{"compound": "C2 Ge2 Si1", "space_group": "#160", "method": "revPBE", "density of states within about 0.2 eV of the Fermi level [states/eV per atom]": 0.249}
{"compound": "AlP", "space_group": "P-6m2", "method": "PBE", "density of states within about 0.2 eV of the Fermi level [states/eV per atom]": 0.305, "mean Fermi velocity [10⁵ m/s]": 11.42, "energy relative to the wurtzite structure [meV/atom]": 484.3}
{"compound": "alpha-Ti", "space_group": "P63/mmc", "system": "-2.4% biaxial strain in the (0001) plane", "method": "LDA", "volume [Å³/atom]": 15.7, "experimental value": "unstrained Ti (P63/mmc): volume 17.66 Å³/atom (diffraction)"}
{"compound": "sinoite (disilicon dinitride oxide)", "system": "ε_biax = -1.2% in the (010) plane", "method": "PBEsol", "lowest optical phonon at the zone centre (negative if imaginary) [cm⁻¹]": 185.3}